PbFCl-type ZrOS / DFT (r2SCAN) / calculated VBM–CBM gap: 1.19 eV
RbLiHfTe3 [Cmcm] / DFT (r2SCAN) / E_form: -1.15 eV atom⁻¹
CuAlSn₂P₄ [I-4] / r2SCAN+rVV10 / electron DOS mass: 0.70 m_e / smallest principal value of the conduction-band effective mass tensor: 0.31 m_e / electron effective mass in the heaviest direction: 0.49 m_e / splitting between the lowest and next conduction bands at the conduction band minimum: 0.20 eV / hole DOS mass: 1.00 m_e / hole effective mass in the lightest direction: 0.37 m_e
Y₆PdBr₁₀ [P-1] / r2SCAN+rVV10 with independent particles and HSE06's gap, at long wavelengths / static birefringence Δn (IPA): 0.216 / static refractive index in the independent-particle approximation: 2.79
CsAg₃Se₂ [C2/m] / r2SCAN+rVV10 / maximum eigenvalue of the hole effective-mass tensor: 5.88 m_e / VB1–VB2 splitting at the VBM: 0.16 eV / closest approach in energy of the next band to the lowest conduction band in the vicinity of the CBM: 1.15 eV / closest approach in energy of the top valence band to the next lower band around the VBM: 0.01 eV / mean effective mass m* of the heavier charge carrier: 0.68 m_e / electron–hole directional contrast: 9.7
alpha-Se₂Br₂ / r2SCAN+rVV10 / ρ_calc: 4.12 g cm⁻³ / energy relative to competing phases: 31 meV per atom / E_coh per atom: 2.16 eV atom⁻¹
La3ScO [Pm-3m] / DFT (r2SCAN) / calculated VBM–CBM gap: 0.00 eV
Na₂CdBi [Fm-3m] / r2SCAN, for the best-conducting or the mean polarisation (remark: above a zero of ε1 at 0.90 eV that is too damped to count) / Epl of the lowest plasmon mode (best-conducting or average polarization): 9.72 eV
KNi₂Po₂ [I4/mmm] / DFT (r2SCAN) / volume: 26.0 Å3/atom
NaP [P2₁2₁2₁] / r2SCAN, averaged at 300 K / average effective mass of holes: 0.87 m_e
KPbLaSe₃ [Cmcm] / DFT (r2SCAN) / calculated minimum vertical gap between the valence and conduction bands: 1.72 eV / calculated band gap in the presence of spin-orbit coupling: 1.21 eV
CaRuGe [P4/nmm] / DFT-PBEsol / volume: 20.2 Å3/atom
ZrGe₂ [Cmcm] / DFT (r2SCAN) / E_form: -0.63 eV atom⁻¹
LiLuO2 [I41/amd] / DFT (r2SCAN) (remark: without LO-TO splitting) / highest-frequency Γ mode without LO–TO splitting: 526 cm⁻¹
AlTaO₄ [P-42₁m] / DFT (r2SCAN) / net magnetization: 0.00 Bohr magnetons per atom
SrGeSeS [Pmc2₁] / r2SCAN+rVV10 / volume: 24.3 Å3/atom
Cs₂NiSb₂ [Cmcm] / r2SCAN+rVV10 / ρ_calc: 5.17 g cm⁻³ / energy relative to competing phases: 29 meV per atom / E_coh per atom: 2.88 eV atom⁻¹
ordered K₀.₅Na₀.₅IO₃ [P2₁/c] / DFT (r2SCAN) / optical dielectric constant calculated with r2SCAN: 2.93
Li₂ZnCl₄ [Pmn2₁] / r2SCAN+rVV10 / lowest zone-centre optical mode frequency: 52 cm⁻¹ / maximum zone-center phonon frequency with LO-TO splitting: 423 cm⁻¹ / mean infrared-active phonon frequency: 210 cm⁻¹
AlWO₄ [C2/m] / DFT (r2SCAN) (remark: without LO-TO splitting) / highest-frequency Γ mode without LO–TO splitting: 895 cm⁻¹
SnS [P6₃/mmc] / DFT (r2SCAN) / volume: 25.0 Å3/atom; vs experiment: SnS (Pnma): volume 24.31 Å³/atom (diffraction)
BaGaO(BO3) [P3] / DFT (r2SCAN) (remark: without LO-TO splitting) / highest-frequency Γ mode without LO–TO splitting: 1281 cm⁻¹
Li₂CdSe₂ [R3m] / DD-r2SCANH with spin-orbit coupling / calculated VBM–CBM gap: 3.01 eV
SrZn₂As₂ [P-3m1], start: r²SCAN / GW (G₀W₀@r2SCAN) / calculated VBM–CBM gap: 1.33 eV
MgCrHf₂N₄ [I-4m2] / PBEsol, fully quasi-harmonic / average linear CTE at room temperature from full quasi-harmonic PBEsol calculations: 8.0 ppm/K
monoclinic InSe / r2SCAN+rVV10 / ρ_calc: 6.04 g cm⁻³ / energy relative to competing phases: 14 meV per atom / E_coh per atom: 3.31 eV atom⁻¹; vs experiment: InSe (phase not stated): density 5560 kg/m³, or 5.56 g/cm³
Th₃RuAl₃Si₂ [P-62m] / DFT (r2SCAN) / volume: 21.1 Å3/atom
Ge₆SiAs₄ [Cm] / an independent-particle absorption spectrum (r2SCAN+rVV10, shifted to HSE06's gap) / birefringence at 589 nm: 0.544 / optical constant n at 589 nm: 4.95 / calculated blueshift of the optical absorption onset from the electronic band gap: 0.59 eV
K2NiF4-type Rb₂ZnF₄ [I4/mmm] / DFT (r2SCAN) / E_form: -2.86 eV atom⁻¹
CsCuTeO₃ [C2/m] / DFT (r2SCAN) / ρ_calc: 4.76 g cm⁻³ / energy relative to competing phases: 52 meV per atom / E_coh per atom: 3.73 eV atom⁻¹
MoTcRh₂ [I-4m2] / DFT-PBEsol / volume: 14.0 Å3/atom
LiBiF₆ [R-3] / DFT (r2SCAN) (remark: without LO-TO splitting) / highest-frequency Γ mode without LO–TO splitting: 559 cm⁻¹